{"formula": "tetragonal WSi2", "case": "biaxially strained by -1.2% in the (001) plane", "xc": "GGA-PBEsol", "remark": "without LO-TO splitting", "highest Γ-point phonon frequency [cm^-1]": 449, "experiment": "WSi2 (I4/mmm): highest zone-centre phonon 450 cm⁻¹ (film, Raman scattering)"}